Computed values

tetragonal Mo2N (+3.6% (001) biaxial strain) was studied in PBEsol, where its volume per atom equals 12.2 Å³/atom. As measured, unstrained Mo2N (I41/amd) has a volume of 11.76 Å³/atom (diffraction).

AlB5P6 (Amm2) was studied in r2SCAN+rVV10, where its volume per atom equals 17.4 Å³/atom.

BiSbSeTe2 (C2/m, No. 12) (-1.5% (100) biaxial strain) was studied in PET-MAD-S 1.6+D3(BJ) (machine-learned potential), where its volume per atom equals 31.5 Å³/atom.

GeSiN2O (P21) (+0.75% biaxial strain in the (010) plane) was studied in PBEsol, where its volume per atom equals 13.1 Å³/atom.

ordered Ge0.75Sn0.25 (P-6m2, No. 187) was studied in MACE-MPA-0 (machine-learned potential), where its volume per atom equals 26.2 Å³/atom.

GeO6Si2 (C222, No. 21) (+1% (010) biaxial strain) was studied in rigid-ion Morse (force field), where its volume per atom equals 15.0 Å³/atom.

zinc-blende SZn (F-43m, No. 216) was studied in PBEsol, where its volume per atom equals 19.2 Å³/atom. Experiment gives it a volume of 19.09 Å³/atom (diffraction).

In2O (Pn-3m, No. 224) was studied in rev-vdW-DF2, where its volume per atom equals 22.2 Å³/atom.

Within PBEsol, CdSnO3 (C2/m) is found to have a volume per atom of 13.6 Å³/atom.

Ni2Si2Y (I4/mmm, No. 139) was studied in PBEsol, where its volume per atom equals 14.6 Å³/atom. Experiment gives Ni2Si2Y (I4/mmm) a volume of 14.97 Å³/atom (diffraction).

Within PBE, N4O4Ta3V (Cm, No. 8) is found to have a volume per atom of 13.2 Å³/atom.

Within PBEsol+D3, ordered Cd0.6Hg0.4S0.6Se0.4 (R3m, No. 160) is found to have a volume per atom of 25.2 Å³/atom.

ordered W0.5Mo0.5O3 (Pm, No. 6) was studied in rev-vdW-DF2, where its volume per atom equals 12.7 Å³/atom.

Within LDA, ordered InP0.5As0.5 (Cm, No. 8) (uniaxial strain ∥ [100]: +2%) is found to have a volume per atom of 26.5 Å³/atom.

Within PBE, δ-MoN (P63mc) (-2% biaxial strain in the (0001) plane) is found to have a volume per atom of 9.8 Å³/atom. Measurements on unstrained MoN (P63mc) find a volume of 10.01 Å³/atom (diffraction).

In2AlP3 (P3m1) was studied in PBEsol, where its volume per atom equals 23.7 Å³/atom.

zinc-blende SiGe (F-43m) was studied in optB88-vdW, where its volume per atom equals 22.2 Å³/atom.

Within PET-OMat-S (machine-learned potential), HfGe2Si3N8 (Cm) (+2.4% uniaxial strain along [001]) is found to have a volume per atom of 10.1 Å³/atom.

Within SevenNet-0 (machine-learned potential), PbCaHfSnO6 (F-43m) is found to have a volume per atom of 13.9 Å³/atom.

Within WC, rock-salt SSc (Fm-3m, No. 225) (+2% (001) biaxial strain) is found to have a volume per atom of 17.8 Å³/atom. As measured, unstrained SSc (Fm-3m) has a volume of 17.23 Å³/atom (diffraction).

TaWMoAl (F-43m) was studied in SevenNet-l3i5 (machine-learned potential), where its volume per atom equals 16.0 Å³/atom.

Within WC, AsBrNi2 (P-4m2, No. 115) is found to have a volume per atom of 17.8 Å³/atom.

ordered Ga0.5In0.5P0.5Sb0.5 (Pmm2, No. 25) was studied in PET-OMAD-S (machine-learned potential), where its volume per atom equals 26.8 Å³/atom.

Within r2SCAN, cubic perovskite AlO3Y (P = 2.5 GPa) is found to have a volume per atom of 9.9 Å³/atom. Experiment gives AlO3Y (P63/mmc) at ambient pressure a volume of 12.34 Å³/atom (diffraction).

AgIn (P-6m2, No. 187) (uniaxial strain ∥ [11-20]: +2%) was studied in PBE+D3(BJ), where its volume per atom equals 20.2 Å³/atom.

Within PBE, C5Ga3Rb (Amm2, No. 38) is found to have a volume per atom of 23.6 Å³/atom.

Within PET-OMat-S (machine-learned potential), CoLi6Sn2 (P-62m, No. 189) is found to have a volume per atom of 17.9 Å³/atom.

HgTe (F-43m) was studied in r2SCAN, where its volume per atom equals 35.6 Å³/atom. In the lab, it shows a volume of 33.85 Å³/atom (diffraction).

Within PET-OMAD-S (machine-learned potential), ZrN (P63/mmc) (-3% biaxial strain in the (0001) plane) is found to have a volume per atom of 11.3 Å³/atom. Experimentally, unstrained ZrN (Fm-3m) has a volume of 11.99 Å³/atom (diffraction).

As2BGa (P-4m2, No. 115) was studied in PET-OMAD-S (machine-learned potential), where its volume per atom equals 17.8 Å³/atom.

Hf2N7Nb5 (C2/m, No. 12) was studied in r2SCAN, where its volume per atom equals 11.0 Å³/atom.

Within r2SCAN, PtCuAl4 (Cmmm) (at 12 GPa) is found to have a volume per atom of 15.4 Å³/atom.